r2SCAN meta-GGA run on AlPdMgBa (R3m, no. 160) finished: lattice constant a = 4.521 Å, lattice constant c = 18.53 Å
HSE06 hybrid DFT run on HfSeH₂ (R3m, no. 160) finished: lattice constant a = 3.473 Å, lattice constant c = 13.69 Å, density = 9.038 g/cm³, mean distance to the nearest neighbour = 2.166 Å, mean distance from Hf to its 6 nearest neighbours = 2.086 Å
r2SCAN meta-GGA run on Cr₂MoNbC₂ (P4mm, no. 99) finished: lattice constant a = 3.082 Å, lattice constant c = 7.089 Å, density = 7.814 g/cm³, mean distance to the nearest neighbour = 2.012 Å, mean distance from Nb to its 5 nearest neighbours = 2.179 Å
HSE06 hybrid DFT run on tetragonal BaTiO3 (P4mm), Sr substituting for Ba, 12.5% Sr finished: lattice constant a = 3.943 Å, lattice constant c = 4.105 Å, mean distance from the doped site to its 12 nearest neighbours = 2.801 Å, change in volume per atom = -1.032 %
r2SCAN meta-GGA run on Ag5Cu4 (C2/m) finished: lattice constant a = 4.094 Å, lattice constant b = 4.087 Å, lattice constant c = 15.96 Å
r2SCAN meta-GGA run on wurtzite InP, substitutional As on the P site, 1 in 18 finished: lattice constant a = 4.177 Å, lattice constant c = 6.859 Å, mean distance from the doped site to its 4 nearest neighbours = 2.620 Å, change in volume per atom = 0.558 %
r2SCAN meta-GGA run on YIr2B2 (Fddd) finished: lattice constant a = 5.814 Å, lattice constant b = 9.287 Å, lattice constant c = 10.79 Å, density = 11.29 g/cm³, mean distance to the nearest neighbour = 2.245 Å, shortest distance between two atoms = 2.065 Å; vs measured: a = 5.751, b = 9.247, c = 10.832 Å (diffraction, on the paper's own axes)
r2SCAN meta-GGA run on Ga₃Cu₄PtY₂ (P4̄m2, no. 115) finished: lattice constant a = 4.010 Å, lattice constant c = 10.46 Å
r2SCAN meta-GGA run on K2NiF4-type Ca₂SiO₄, substitutional Bi on the Ca site, 1 in 18 finished: lattice constant a = 3.580 Å, lattice constant c = 11.70 Å, mean distance from the doped site to its 9 nearest neighbours = 2.607 Å, change in volume per atom = 1.284 %
GGA-PBEsol run on orthorhombic ZrCaO₃ (Pnma, no. 62), substitutional Er on the Ca site, 1 in 8 finished: lattice constant a = 5.749 Å, lattice constant b = 7.974 Å, lattice constant c = 5.551 Å, mean distance from the doped site to its 8 nearest neighbours = 2.515 Å, change in volume per atom = 0.081 %
r2SCAN meta-GGA run on CuNiZr₂ (P2₁/m, no. 11) finished: lattice constant a = 5.471 Å, lattice constant b = 4.172 Å, lattice constant c = 6.510 Å, density = 7.434 g/cm³, mean distance to the nearest neighbour = 2.595 Å, β of the conventional cell = 113.7 °
r2SCAN meta-GGA run on Ag₃PdBa₂Sb₄ (P4̄m2, no. 115), substitutional Cu on the Ag site (4-fold site), 1 in 12 finished: lattice constant a = 4.854 Å, lattice constant c = 11.22 Å, mean distance from the doped site to its 4 nearest neighbours = 2.658 Å, change in volume per atom = -0.801 %
r2SCAN+D3(BJ) run on NbS₃-I (P1̄, no. 2), substitutional Pb on the Nb site (site 1 of 2), 1 in 8 finished: lattice constant a = 5.011 Å, lattice constant b = 7.024 Å, lattice constant c = 9.096 Å, mean distance from the doped site to its 8 nearest neighbours = 2.849 Å, change in volume per atom = 4.153 %
r2SCAN meta-GGA run on In₂NP (Pmm2, no. 25), substitutional O on the N site (site 2 of 2), 1 in 6 finished: lattice constant a = 3.877 Å, lattice constant b = 11.74 Å, lattice constant c = 5.359 Å, mean distance from the doped site to its 4 nearest neighbours = 2.311 Å, change in volume per atom = 1.206 %
r2SCAN meta-GGA run on Ag₈As (I4/mmm, no. 139), substitutional Pt on the Ag site (next to 11 Ag and 1 As), 1 in 24 finished: lattice constant a = 8.653 Å, lattice constant c = 4.180 Å, mean distance from the doped site to its 12 nearest neighbours = 2.883 Å, change in volume per atom = -0.460 %
HSE06 hybrid DFT run on Cs₂NH₅ (Cm, no. 8) finished: lattice constant a = 10.41 Å, lattice constant b = 4.474 Å, lattice constant c = 7.402 Å
HSE06 hybrid DFT run on CuAgCs₂Br₆ (I4/mmm, no. 139) finished: lattice constant a = 7.626 Å, lattice constant c = 11.74 Å, density = 4.457 g/cm³, mean distance to the nearest neighbour = 2.694 Å, shortest distance between two atoms = 2.349 Å
r2SCAN meta-GGA run on SnIn₃Au₂ (P4̄m2, no. 115) finished: lattice constant a = 4.691 Å, lattice constant c = 6.561 Å
r2SCAN meta-GGA run on FeLiC₂O₆ (R3̄, no. 148) (remark: not the ground state) finished: lattice constant a = 4.629 Å, lattice constant c = 14.93 Å
HSE06 hybrid DFT run on InPS₂Se₂ (P1, no. 1), substitutional Te on the S site (site 1 of 2), 1 in 12 finished: lattice constant a = 5.964 Å, lattice constant b = 6.003 Å, lattice constant c = 6.238 Å, mean distance from the doped site to its nearest neighbour = 2.433 Å, change in volume per atom = 1.872 %
HSE06 hybrid DFT run on SnMg₂SiN₄ (I4̄2m, no. 121), substitutional P on the N site, 25% P finished: lattice constant a = 4.778 Å, lattice constant c = 9.934 Å, mean distance from the doped site to its nearest neighbour = 2.209 Å, change in volume per atom = 17.92 %
r2SCAN meta-GGA run on Pd₃Se (Cmcm, no. 63), substitutional Br on the Se site, 1 in 8 finished: lattice constant a = 7.764 Å, lattice constant b = 5.592 Å, lattice constant c = 6.158 Å, mean distance from the doped site to its 6 nearest neighbours = 2.534 Å, change in volume per atom = 0.265 %
GGA-PBEsol run on Mn3Si (Fm-3m), Cd substituting for Mn (next to 4 Mn and 4 Si), 1 in 24 (remark: doubtful) finished: lattice constant a = 5.610 Å, mean distance from the doped site to its 8 nearest neighbours = 2.552 Å, change in volume per atom = 2.501 %
r2SCAN meta-GGA run on Co₄Si₅ (P2₁/m, no. 11) finished: lattice constant a = 5.532 Å, lattice constant b = 3.377 Å, lattice constant c = 11.61 Å